crystal & symmetry & case & functional & volume [A^3/atom] & measured \\
\hline
lanthanum tantalate (LaTaO4) & I41/a & - & DFT-r2SCAN & 14 & LaTaO4 (Cmc21): volume = 13.63 Å³/atom (diffraction) \\
Ti3TaGa2N2 & P3m1 & - & DFT-HSE06 & 13 & - \\
LaIr2B2 & Fddd & - & DFT-r2SCAN & 15 & - \\
TaPt & Pmma & - & HISS+SOC & 16 & - \\
BaScSb & P4/nmm & - & WC & 32 & - \\
Ga2AlPSb2 & P3m1 & +1% (10-10) biaxial strain & DFT-HSE06 & 27 & - \\
ordered Ge0.3Si0.7 & R3m & - & AM05 & 21 & - \\
ZrSSe & P21/m & +0.75% (100) biaxial strain & optPBE-vdW & 26 & - \\
antiperovskite Sc3SnC & - & - & DFT-PBEsol & 18 & - \\
Sr2SSe & R3m & - & DFT-r2SCAN & 29 & - \\
Cs2SrPbBi2 & P-4m2 & - & DFT-PBEsol & 46 & - \\
ZrCu2Ga & Fm-3m & - & OFR2 & 15 & - \\